Na6Ge2S7 (C2/c): calculated and measured properties

Volume: calculated: r²SCAN 23.04 Å³/atom | experiment: 23.06 Å³/atom (diffraction)